| Formula | Space group | Case | Method | Remark | Result | observed |
|---|---|---|---|---|---|---|
| BaPt2S4 | P2_1/m | - | r2SCAN | - | vibrational free energy (50 K) 38 meV/atom; vibrational free energy (100 K) 34 meV/atom; vibrational free energy (200 K) 15 meV/atom; vibrational free energy (298 K) -13 meV/atom; vibrational free energy (600 K) -142 meV/atom; vibrational free energy (1000 K) -372 meV/atom | - |
| Ca2VO3 | Immm | - | r²SCAN+U | - | rms displacement at 298 K (O, a) 0.072 Å; rms displacement at 298 K (O, b) 0.075 Å; rms displacement at 298 K (O, c) 0.072 Å | - |
| orthorhombic CaZrO3 | Pnma | O 1s core level, reference: IrO2, in space group 136 | r2SCAN | - | binding energy from the valence band top 527.38 eV; binding energy shift -2.62 eV; initial state part of the shift -4.18 eV; screening part of the shift 1.56 eV | - |
| layered alpha-LiAlO2 | - | holes in the valence band | r²SCAN + spin-orbit coupling | - | highest power factor over relaxation time (300 K) 28 ×10¹⁰ W/(m K² s); highest power factor over relaxation time (600 K) 59 ×10¹⁰ W/(m K² s); highest power factor over relaxation time (900 K) 85 ×10¹⁰ W/(m K² s) | - |
| monoclinic SrBiO3 | - | - | HSE06 + spin-orbit coupling | - | undoped carriers of each sign (600 K) 3.1e+15 per cm³; undoped carriers of each sign (900 K) 1.8e+17 per cm³ | - |
| Ra2MnCl6 | P21/c | - | r²SCAN+U+rVV10 | - | rms displacement at 298 K (Ra, a) 0.135 Å; rms displacement at 298 K (Ra, b) 0.130 Å; rms displacement at 298 K (Ra, c) 0.128 Å; rms displacement at 298 K (Mn, a) 0.136 Å; rms displacement at 298 K (Mn, b) 0.136 Å; rms displacement at 298 K (Mn, c) 0.135 Å | - |
| Lu3NiGa5 | P-62m | - | r2SCAN | - | resistivity at 300 K (a) 29 μΩ cm; resistivity at 300 K (c) 25 μΩ cm | - |
| HgIn4P4S | R3m | - | r²SCAN+rVV10 | - | formation energy -0.34 eV per atom | - |
| BaRh2Ge2 | I4/mmm | electrons | HSE06 + spin-orbit coupling | - | Seebeck coefficient at 900 K (doping 1e+18 per cm³) 1 μV/K; Seebeck coefficient at 900 K (doping 1e+19 per cm³) 1 μV/K; Seebeck coefficient at 900 K (doping 1e+20 per cm³) 1 μV/K; Seebeck coefficient at 900 K (doping 1e+21 per cm³) -4 μV/K | - |
| AlTaO4 | I4_1/a | evaluated at temperature T = 300 K | r2SCAN | - | lattice thermal conductivity 8.7 W/(m K); isotopically pure lattice thermal conductivity 8.7 W/(m K); lattice thermal conductivity in 100 nm grains 6.0 W/(m K); lattice thermal diffusivity 2.9 mm²/s; isochoric heat capacity 2.95 MJ/(m³ K); heat capacity weighted anharmonic linewidth percent of frequency 1.8 | AlTaO4 (C2/m): thermal conductivity 3.9 W/(m K) (polycrystal, 94.5% dense, 298 K, laser flash with DSC heat capacity) |
| BaTb2PdO5 | P4/mbm | at 300 K | r2SCAN | - | frequency below which heat is carried (50%) 63 cm-1; frequency below which heat is carried (90%) 287 cm-1 | - |
| CaAg2Ge2 | I4/mmm | - | r2SCAN | - | plasma energy (a) 4.9 eV; plasma energy (c) 6.2 eV | - |
| Sn2(PO4)Cl | Ama2 | conduction-band electrons | r²SCAN + spin-orbit coupling | - | Seebeck coefficient at 900 K (doping 1e+18 per cm³) -677 μV/K; Seebeck coefficient at 900 K (doping 1e+19 per cm³) -479 μV/K; Seebeck coefficient at 900 K (doping 1e+20 per cm³) -285 μV/K; Seebeck coefficient at 900 K (doping 1e+21 per cm³) -111 μV/K | - |
| MgZn2P2 | P-3m1 | evaluated at temperature T = 300 K | r2SCAN | - | frequency below which heat is carried in 100 nm grains (50%) 76 cm-1; frequency below which heat is carried in 100 nm grains (90%) 167 cm-1 | - |
| AlRhO3 | P6_3/mmc | - | r2SCAN | without LO-TO splitting | highest zone-center phonon frequency 718 cm⁻¹ | - |
| Mg(HSeO3)2 | P2_1/c | - | r2SCAN | - | mean phonon frequency (Mg) 314 cm-1; mean phonon frequency (H) 1596 cm-1; mean phonon frequency (Se) 247 cm-1; mean phonon frequency (O) 439 cm-1 | - |